First-principles data

Q: What does hybrid DFT (HSE06) give for tetragonal Sn<sub>2</sub>CoN<sub>2</sub> in I4/mmm, tetragonal (remark: doubtful)?
A: The maximum site-projected spin moment is 2.039 μ_B.

Q: What does rVV10 give for ScSbSe3 in P21/m (remark: without LO-TO splitting)?
A: The highest phonon wavenumber at q = 0 (without LO–TO splitting) is 246 cm⁻¹.

Task: estimate the r2SCAN+rVV10 result for trigonal Hf<sub>2</sub>SnSe<sub>6</sub> in P-31m, trigonal.
Answer: atomic volume 26 Å³/atom

Q: What does PET-OMat-S (machine-learned potential) give for monoclinic RbUO<sub>3</sub>Cl in P2<sub>1</sub>/m, monoclinic (+2% uniaxial strain along [100])?
A: The atomic volume is 22 Å³/atom.
As measured, unstrained RbUO3Cl (P21/m) has a volume of 20.88 Å³/atom (296 K, diffraction).

Q: What does rSCAN give for MnPd in P4/mmm (+0.75% uniaxial strain along [001])?
A: The calculated electronic band gap is 0.0 eV.

Task: estimate the hybrid DFT (HSE06) result for tetragonal perovskite SRO in I4/mcm, tetragonal (at 4.5 GPa).
Answer: calculated electronic band gap 0.0 eV
As measured, SrRuO3 (Pnma) at ambient pressure has a band gap of 0 eV (a metal, no gap).

Q: What does DFT (r2SCAN) give for monoclinic BiInSb<sub>2</sub>Te<sub>6</sub> in C2, monoclinic (C2 order with 54% unlike pairs)?
A: The calculated electronic band gap is 0.0 eV.

Q: What does DFT (r2SCAN) give for tetragonal Nb<sub>5</sub>Mo<sub>3</sub> in P4/mmm, tetragonal?
A: The formation energy is -0.1 eV/atom.

Task: estimate the DFT (r2SCAN) result for tetragonal PdNi<sub>2</sub>Zn in P4/mmm, tetragonal.
Answer: net spin moment 0.3 μB per atom

Task: estimate the DFT-PBEsol result for orthorhombic IrCuAl<sub>2</sub> in Cmme, orthorhombic (at 1.5 GPa).
Answer: atomic volume 13 Å³/atom

Task: estimate the MS-B86bl result for Ga2Al2NP3 in P3m1.
Answer: atomic volume 18 Å³/atom

Q: What does DFT-PBEsol give for tetragonal La<sub>4</sub>Pd<sub>5</sub>In in P4/mmm, tetragonal?
A: The atomic volume is 22 Å³/atom.

Q: What does DFT (LDA) give for monoclinic Co<sub>3</sub>PtSe<sub>4</sub>S<sub>4</sub> in C2/m, monoclinic (remark: doubtful: it includes the strain energy of another functional's geometry)?
A: The formation energy is -0.5 eV/atom.

Task: estimate the DFT (r2SCAN) result for orthorhombic nickel monosilicide (NiSi) in Pmmn, orthorhombic (+1.2% shear strain between [100] and [001]).
Answer: average nearest-neighbour interatomic distance 2.333 angstrom, shortest Ni–X distance (X in the first shell) 2.333 angstrom and distance from Ni to its farthest first-shell neighbor 2.663 angstrom

Task: estimate the DFT (r2SCAN) result for tetragonal dimolybdenum nitride (Mo<sub>2</sub>N) in P4<sub>2</sub>/mnm, tetragonal (on the lattice of V2N).
Answer: density of states within about 0.2 eV of the Fermi energy 0.523 states/eV per atom

Task: estimate the DFT-PBEsol result for cubic neptunium dihydride (NpH<sub>2</sub>) in Fm-3m, cubic (+0.8% biaxial strain in the (001) plane) (remark: not the ground state; doubtful).
Answer: density of states within about 0.2 eV of the Fermi energy 1.478 states/eV per atom